First-principles data

DFT-PBEsol run on TaWAu in No. 129 finished: lowest Γ-point phonon frequency excluding acoustic modes (imaginary reported as negative) = 82.56 cm^-1
DFT (r2SCAN) run on GaAl₅As₃Sb₃ in No. 25, Sn_{Sb} defect (site 1 of 3), 1 in every 6 substituted (remark: doubtful) finished: substitution energy E_sub = 1.20 eV
DFT (r2SCAN) run on BaCaRh₄In₂ in No. 10 finished: mean atomic volume = 24.5 Å^3/atom
hybrid DFT (HSE06) run on TiTa4W5 in P4/mmm, (110) surface, 9.0 Å film (remark: doubtful: it includes the strain energy of another functional's geometry) finished: surface formation energy = 3.01 J m⁻²
optPBE-vdW run on Ta₅W₆Mo in No. 71, neutral V_{W} defect (next to 2 Mo and 6 Ta), 24-atom cell, chemical potentials of the pure elements (remark: doubtful: it includes the strain energy of another functional's geometry) finished: formation energy = 3.16 eV
DFT (r2SCAN) run on IrCo4Ni2 in R3m finished: ΔEf = 0.05 eV atom⁻¹
PET-MAD-S 1.6+D3(BJ) (machine-learned potential) run on ThSe₂Cl₂ in No. 12 finished: ΔEf = -1.93 eV atom⁻¹
hybrid DFT (HSE06) run on (110)-oriented LaZnAl surface in No. 12, 7.9 Å thick finished: work function φ = 3.15 eV
SevenNet-0+D3(BJ) (machine-learned potential) run on Cu₂ZnSiO₄ in No. 12 finished: shear modulus (VRH average) = 55.50 GPa, polycrystalline Young's modulus (Hill) = 149.7 GPa, νH = 0.349, polycrystalline P-wave velocity = 6.527 km s⁻¹, transverse sound velocity vt of the polycrystalline aggregate = 3.142 km s⁻¹, Debye temperature from elastic wave velocities = 480.2 K
DFT (r2SCAN) run on In₄NP₂As in No. 6 finished: lattice constant a = 7.012 Å, b-axis lattice constant = 4.047 Å, c-axis length = 7.039 Å
hybrid DFT (HSE06) run on B2 CaPd finished: DOS within ~0.4 eV of EF = 0.326 states/eV per atom
DFT (r2SCAN) run on t-LaVO₄, Sr_{V} defect, 1 in every 6 substituted finished: calculated largest Eg near the Fermi energy = 1.219 eV, calculated energy separation between the highest filled and lowest empty states = 0.618 eV; vs experiment: LaVO4 (P21/c): optical gap 3.4 eV (roughly, from a Tauc plot that assumes an indirect gap, at room temperature, by diffuse reflectance, on a polycrystal)
PET-OMat-S+D3(BJ) (machine-learned potential) run on (010)-oriented InGaP₂ surface in No. 8, 4.0 Å thick finished: surface formation energy = 0.74 J m⁻²
LAK run on Ag₃TeSe₃Br in No. 160, As_{Se} defect, 1 in every 12 substituted finished: calculated energy separation between the highest filled and lowest empty states = 0.608 eV
DFT-PBEsol run on MnAuZn₆ in No. 123 finished: DOS within ~0.4 eV of EF = 0.343 states/eV per atom, largest on-site spin moment = 3.014 μB
PET-MAD-S 1.6 (machine-learned potential) run on Ti3Cu4Si2 in P-62m, (10-10) surface, 5.2 Å film finished: surface formation energy = 2.44 J m⁻²
HSE12s run on KNaLaNbO5 in P4/nmm, Ta substituting for Nb, 1 in 4 finished: calculated largest Eg near the Fermi energy = 5.311 eV, calculated energy separation between the highest filled and lowest empty states = 5.311 eV
MS1 run on Ti₂ZrMoSe₈ in No. 12 finished: net spin moment = 0.18 μB/atom
DFT-PBEsol run on TaNi in No. 123, neutral Bᵢ defect, 32-atom simulation cell, Ni-rich chemical potentials finished: formation energy = 0.25 eV
hybrid DFT (HSE06) run on Hg₇Se₂Te₅ in No. 1, S_{Te} defect (site 2 of 5), 1 in every 10 substituted finished: calculated energy separation between the highest filled and lowest empty states = 0.000 eV
r²SCAN+rVV10 run on 2H-CuAlO2 in P63/mmc, Ti substituting for Al, 1 in 18 finished: total spin magnetic moment of the cell = 1 μB, largest on-site spin moment = 0.725 μB
hybrid DFT (HSE06) run on NbCo₅ in No. 65 finished: DOS within ~0.2 eV of EF = 0.329 states/eV per atom, spin polarisation near the Fermi level = 24.01 %, largest on-site spin moment = 1.796 μB
PBEsol+DMFT run on Al₂TaNbO₈ in No. 8, neutral Heᵢ defect, 36 atoms per supercell finished: maximum long-time d-shell magnetic moment in the paramagnetic phase = 0.030 μB, largest instantaneous d-shell magnetic moment = 1.372 μB
BEEF-vdW run on SrAg2Zn2 in P4/nmm, (100) surface, 6.7 Å film finished: DOS within ~0.2 eV of EF = 0.449 states/eV per atom
r²SCAN+rVV10 run on CrF₅ in No. 57, Mn_{Cr} defect, 1 in every 4 substituted (remark: doubtful) finished: calculated energy separation between the highest filled and lowest empty states = 0.060 eV
DFT-PBEsol run on (100)-oriented D023 MgAg₃ surface, 10.2 Å thick finished: surface formation energy = 1.14 J m⁻²
r²SCAN+D3(BJ)-ATM+SOC run on Ag₂SnSe₂Te in No. 8, As_{Te} defect, 1 in every 6 substituted (remark: doubtful: it includes the strain energy of another functional's geometry) finished: substitution energy E_sub = 0.60 eV
AM05 run on KAsSe₂ in No. 9, S_{Se} defect (site 2 of 4), 1 in every 16 substituted (remark: doubtful: it includes the strain energy of another functional's geometry) finished: substitution energy E_sub = -0.01 eV
DFT (LDA) run on CaOCl in No. 12, 2D form, N = 3 layers finished: calculated direct band gap = 3.175 eV
hybrid DFT (HSE06) run on Ba₄PBiO in No. 107 finished: effective mass of electrons = 0.26 m0
HISS+SOC run on (010)-oriented Ga₅AlP₄As₂ surface in No. 8, 5.8 Å thick (remark: doubtful: it includes the strain energy of another functional's geometry) finished: surface formation energy = 0.91 J m⁻²
r²SCAN+D3(BJ) run on NbAsSe₅ in No. 11, 2D form, N = 2 layers (remark: doubtful) finished: DOS within ~0.2 eV of EF = 0.327 states/eV per atom